formula  symmetry  case  functional  remark  result  experimental value
tetragonal As1 Mn1 Mo1  P4/nmm  +1.5% uniaxial strain along [100]  DFT-PBEsol  -  V/N 15.1 A^3/atom  -
A15 Zr3Au  Pm-3n  -  vdW-DF2  -  mean density of states in a window of roughly ±0.2 eV centred on E_F 1.244 states/eV per atom  -
Zr3Ta5Si8  Pm  -  PET-MAD-S 1.6 (machine-learned potential)  -  V/N 15.9 A^3/atom  -
Sr2Sn2Bi  Cmmm  -  DFT-PBEsol  -  formation energy -0.65 eV/atom  -
quaternary Heusler CrFeCoGe  F-43m  +0.8% biaxial strain in the (001) plane  DFT (LDA)  -  net spin moment 0.75 μ_B/atom  unstrained CrFeCoGe (F-43m): saturation moment per atom = 0.75 μB (polycrystal, 5 K, M(H) in a PPMS)
tetragonal Ag4 In1 Sc5  P4/mmm  +1.5% biaxial strain in the (001) plane  SevenNet-l3i5 (machine-learned potential)  -  V/N 21.1 A^3/atom  -
hexagonal Cs1 I3 Zr1  P63/mmc  -  DFT (LDA)  -  mean density of states in a window of roughly ±0.2 eV centred on E_F 0.614 states/eV per atom  -
orthorhombic Al4 Cu2 Ni1  Cmmm  on the lattice of IrCu2Al4  DFT (r2SCAN)  -  compression modulus 107 GPa  -
tetragonal N5 Ti4  I4/m  -  MVS  -  mean density of states in a window of roughly ±0.2 eV centred on E_F 0.229 states/eV per atom  -
W2VS3Se3  Cm  +3% biaxial strain in the (100) plane, other dimensions held  r2SCAN+D3(BJ)  -  theoretical energy band gap 0.00 eV  -
monoclinic ordered NiMo0.75W0.25O4  C2  -  HSE12  -  net spin moment 0.33 μ_B/atom  -
orthorhombic Pd2 V1  Immm  +1% biaxial strain in the (010) plane  DFT (r2SCAN)  -  V/N 14.2 A^3/atom  unstrained Pd2 V1 (Immm): volume = 14.18 Å³/atom (diffraction)
epsilon-Au3In  -  +0.75% biaxial strain in the (001) plane  SOGGA  -  V/N 17.7 A^3/atom  unstrained Au3In (Pmmn): volume = 17.98 Å³/atom (diffraction)
orthorhombic Cd1 Hg3 Pb1 Se5  Imm2  -  PET-MAD-S 1.6 (machine-learned potential)  -  V/N 31.4 A^3/atom  -
Lu2Ge2O5  P-3m1  on the lattice of Sc2Ge2O5  r2SCAN+rVV10  doubtful  conduction-band effective mass 0.59 m₀  -
tetragonal C1 Co1 Fe2 Sc1  P4/mmm  -  DFT (r2SCAN)  doubtful: two programs disagree under PBEsol  net spin moment 1.06 μ_B/atom  -
monoclinic ordered Hf0.25Zr0.75S2  C2/m  -  rev-vdW-DF2  -  V/N 22.4 A^3/atom  -
In3S4  R-3m  -  r2SCAN+rVV10  -  formation energy -0.76 eV/atom  -
LaPdCuGa  R3m  -  WC  -  mean density of states in a window of roughly ±0.2 eV centred on E_F 0.668 states/eV per atom; mean magnitude of the group velocity on the Fermi surface 4.482 10⁵ m/s  -
Mg2SnSe4  I-42m  -  DD-PBE0  -  theoretical minimum direct band gap 2.925 eV  -
SrCaPb  Pnma  -  r2SCANh  -  theoretical minimum direct band gap 0.932 eV  -
trigonal Al2 La3 O9 Ti1  P-3m1  -  DFT (r2SCAN)  -  density 6.482 g/cc; mean nearest-neighbour distance 2.055 Å; shortest O nearest-neighbour distance 1.878 Å; distance from O to its farthest first-shell neighbor 1.983 Å  -
PoSe3  Im-3m  +2.25% biaxial strain in the (001) plane, other dimensions held  MS0  doubtful  ΔE vs. the undeformed cell 11.23 meV/atom  -
PuSb  P4/mmm  -  hybrid DFT (HSE06)  doubtful: it relaxed to a cell whose proportions differ from the given one's by over 8%  theoretical energy band gap 0.00 eV  -